DFT results

hexagonal calcium manganate (P6_322) by r²SCAN+U → maximum sphere-projected spin moment 2.56 μ_B, mean spin splitting ⟨ΔEs⟩ of the filled bands (topmost 1 eV) 0.016 eV, mean spin-splitting energy over the first 1 eV of the unoccupied bands 0.031 eV, energy of the lowest competing magnetic order relative to the lowest altermagnetic order 0.3 meV per magnetic atom [experimental value: CaMnO3 (Pnma): ordered moment 2.6 μB (for Mn)]
RaCuFeCmO5 (P4mm) by r²SCAN+U → E above hull 0.0 meV/atom, volumetric mass density 9.10 g/cm^3, M_tot 0.00 μB per formula unit, formation energy E_f calculated with spin–orbit coupling (SOC) -2.330 eV atom⁻¹
triclinic C20H14MnO10 (P-1) by r²SCAN+rVV10 → elastic stiffness constant C44 4.9 GPa, elastic stiffness constant C55 12.8 GPa, elastic stiffness constant C66 12.4 GPa, elastic stiffness constant C14 -2.4 GPa, elastic stiffness constant C15 -2.4 GPa, elastic stiffness constant C16 8.7 GPa
trigonal Y2Pt4GaAl (P-3m1) by r2SCAN → λ_dip (reflectance) 400 nm, reflectance at the dip minimum 39 %
MgNi2Ga2 (P4/mbm) by r2SCAN → average Bader volume per Mg atom 6.0 Å^3, average Bader volume per Ni atom 14.9 Å^3, average Bader volume per Ga atom 15.8 Å^3
RbCo2As2 (I4/mmm) by r2SCAN → Co quadrupolar coupling constant CQ (absolute value) 13.3 MHz, highest Co NQR frequency 2.85 MHz, zz component of the As electric-field-gradient tensor in its principal axis system -4.31 ×10²¹ V/m², EFG asymmetry (As) 0.00, As quadrupolar coupling constant CQ (absolute value) 32.4 MHz, highest As NQR frequency 16.2 MHz
orthorhombic NaPdPaTe3 (Cmcm) by r²SCAN+rVV10 → formation energy per atom -1.0 eV atom⁻¹
monoclinic Mg3NpZr2N6 (C2/m) by r2SCAN → formation energy per atom -1.5 eV atom⁻¹